Calculated properties

Formula & Symmetry & Method & Remark & Formation energy [eV/atom] & lab value \\
\hline
Na$_6$PS$_8$Sb & P-4 & MACE-MPA-0 (machine-learned potential) & - & -0.84 & - \\
CeOS & P3m1 & PBE+D3(BJ) & - & -2.57 & - \\
MoP$_2$Zr & Imm2 & PET-OMat-S (machine-learned potential) & - & -0.92 & - \\
Zn2HfO4 & Fd-3m & MACE-MPA-0 (machine-learned potential) & - & -2.29 & - \\
ordered Cd$_{0.4}$Zn$_{0.6}$S & R3m & PET-MAD-S 1.6+D3(BJ) (machine-learned potential) & - & -0.95 & - \\
ordered InTe$_{0.5}$Se$_{0.5}$ & P6$_3$mc & rev-vdW-DF2 & - & -0.37 & - \\
ilmenite CoO$_3$Ti & - & rSCAN & doubtful: it includes the strain energy of another functional's geometry & -2.51 & formation enthalpy -1208 kJ/mol (298 K, Kubaschewski's thermochemical tables) \\
O$_8$Si$_3$Ti & Immm & PBEsol & - & -2.82 & - \\
Na$_2$NbO$_6$Ta & R3 & PBE & - & -2.60 & - \\
Sr2HfZrO6 & I4/m & PBE & - & -3.30 & - \\
BiSb3Se3Te3 & Cm & PBE+D3(BJ) & - & -0.21 & - \\
ordered TiSi$_{0.75}$Ge$_{0.25}$ & Fmmm & PET-OMat-S (machine-learned potential) & - & -0.51 & - \\
ordered Cd$_{0.8}$Hg$_{0.2}$Te & Imm2 & PBE & doubtful: it includes the strain energy of another functional's geometry & -0.38 & - \\
CdMg$_2$O$_4$Zn & Amm2 & MACE-MPA-0 (machine-learned potential) & - & -2.02 & - \\
CdO$_6$Sn$_2$Zn & R3 & SevenNet-0 (machine-learned potential) & - & -1.50 & - \\
N$_3$SiYZn & Cc & PBE & doubtful: it includes the strain energy of another functional's geometry & -0.97 & - \\